Computed values

Ge7Si5 in P31m | HSE | calculated band gap: 0.79 eV
Li2CdGeTe4 in I-4 | HSE | calculated band gap: 1.77 eV
Sn3SeS2 in Pnma | DD-r2SCANH with spin-orbit coupling | calculated band gap: 1.37 eV
Li2NbAgB4 in P-6m2 | r2SCAN+rVV10 | calculated band gap: 0.00 eV
Na7S2Cl3 in P3m1 | HSE | calculated band gap: 3.74 eV
double perovskite Cs2AgInBr6 in Fm-3m | evGW0 | calculated band gap: 1.74 eV [expt.: optical gap = 2.36 eV (powder, diffuse reflectance)]
Cs3SbS3 in P213 | HSE | calculated band gap: 3.53 eV
K2GaAlTe4 in I-42m | G0W0 with spin-orbit coupling | calculated band gap: 2.67 eV